PBE gives CoGe$_{4}$NiPd$_{2}$ (space group No. 6) (under biaxial strain of -1% in the (001) plane) a lattice constant a of 5.557 Å, a lattice constant b of 3.413 Å, a lattice constant c of 6.249 Å, a density of 8.702 g/cm³, a mean distance to the nearest neighbour of 2.403 Å and a shortest distance from Pd to its first shell of neighbours of 2.464 Å.
LDA predicts that S$_{7}$SeSn$_{2}$V$_{2}$ (space group No. 156) has a largest spin moment on one atom of 1.079 μB.
LDA gives rhombohedral Sb$_{2}$Se$_{3}$ a volume of 25 Å³/atom. Experimentally, Sb2Se3 (Pnma) has a volume of 26.92 Å³/atom (diffraction).
PBE gives Fe$_{6}$ScSn$_{6}$ (space group No. 191) a volume of 17 Å³/atom.
PBE gives Cu$_{2}$MgMn$_{3}$O$_{8}$ (space group No. 166) (remark: doubtful: the gap is so narrow that the bands may be inverted) a hole mass (harmonic mean over directions) of 1.060 m_e.
PBEsol predicts that a 2D form of Mn$_{2}$SbTe$_{5}$V (both in-plane lattice constants changed by +2%) has a density of states within about 0.2 eV of the Fermi level of 0.570 states/eV per atom, a spin polarisation near the Fermi level of 53.07 %, a largest spin moment on one atom of 4.098 μB, an energy relative to the unstrained cell of 3.385 meV/atom and a mean in-plane stress, positive in tension of 2.026 N/m.
r2SCAN predicts that CuInSn (space group Amm2) has a density of states within about 0.2 eV of the Fermi level of 0.318 states/eV per atom and a mean Fermi velocity of 11.52 10⁵ m/s.
LDA gives FeNi$_{5}$Pt$_{2}$ (space group No. 123) (remark: doubtful: it includes the strain energy of another functional's geometry) a formation energy of -0.1 eV/atom.